Computed values

1. spinel Na2MoO4, +1% biaxial strain in the (001) plane: r²SCAN low-frequency dielectric constant 6.2; vs measured: unstrained Na2MoO4 (Fd-3m): static permittivity = 4.1 (ceramic, microwave, 13.394 GHz)
2. AlN (space group Fm-3m): GGA-PBEsol v_t (polycrystal) 7.612 km s⁻¹, Θ_D (elastic) 1227 K; vs measured: AlN (hexagonal, P63mc): Debye temperature = 950 K (from elastic constants, from polycrystalline elastic constants); AlN (wurtzite, P63mc): transverse speed of sound = 6333 m/s
3. rock-salt TiN: r²SCAN+rVV10 mean atomic volume 9.5 Å³ per atom; vs measured: volume = 9.49 Å³/atom (diffraction)
4. Zr2MoN3 (space group I4/mmm): MACE-MPA-0 (machine-learned potential) arithmetic mean of the Voigt and Reuss shear moduli 101.6 GPa, Hill-averaged Young's modulus 270.8 GPa, C11 422.8 GPa, C12 239.7 GPa, C13 165.4 GPa, C33 440.9 GPa
5. AgCuGa2Se4 (space group I-4), -1.5% uniaxial strain along [110]: MACE-MPA-0 (machine-learned potential) mean atomic volume 24.1 Å³ per atom
6. rock-salt BN: optB88-vdW mean atomic volume 5.5 Å³ per atom; vs measured: BN (F-43m): volume = 5.91 Å³/atom (diffraction)
7. Al2GaAs3 (space group Imm2): MACE-MPA-0 (machine-learned potential) mean atomic volume 23.5 Å³ per atom
8. Sn3Ge3Si2 (space group Pmm2), +1% uniaxial strain along [010]: PBE+D3(BJ) computed VBM–CBM gap 0.00 eV
9. Zn2SSe (space group R3m): PW91 (remark: doubtful: it includes the strain energy of another functional's geometry) ΔE relative to P63mc -1.93 meV/atom
10. GeSi5N8 (space group I-4), +4.5% biaxial strain in the (100) plane: HSE06@PBE computed min. direct gap 4.777 eV
11. ZrMoN2 (space group P-6m2), +1% uniaxial strain along [1-100], other dimensions held: GGA-PBE density of states within about 0.2 eV of the Fermi energy 0.524 states/eV per atom, average v_F 2.564 10⁵ m/s, energy relative to the unstrained structure 1.464 meV/atom, uniaxial stress (tension positive) 4.370 GPa
12. Mo4CoNi (space group R-3m), at 6 GPa: GGA-PBE a 4.356 Å, unit-cell edge length c 16.48 Å, density 9.226 g/cc, mean NN distance 2.298 Å, shortest Mo–X distance (X in the first shell) 2.272 Å, maximum first-shell bond length around molybdenum 2.687 Å
13. MoReS2Te2 (space group Imm2), +2.4% biaxial strain in the (001) plane, other dimensions held: PET-OMAD-S (machine-learned potential) energy relative to the unstrained structure 10.98 meV/atom, average of the two in-plane principal stresses (tension taken as positive) 3.233 GPa
14. In3GaTe2Se2, sheet, +1% uniaxial strain in its plane, at right angles to a shortest lattice vector: PBE+D3 (remark: doubtful) E_vac − E_VBM 5.57 eV
15. AlF3 (space group Pm-3m), +2% biaxial strain in the (001) plane: GGA-PBEsol mean atomic volume 12.1 Å³ per atom; vs measured: unstrained AlF3 (R-3c): volume = 10.90 Å³/atom (diffraction)
16. CdSnP2 chalcopyrite: DFT-LDA computed VBM–CBM gap 0.17 eV; vs measured: band gap = 1.17 eV (chalcopyrite)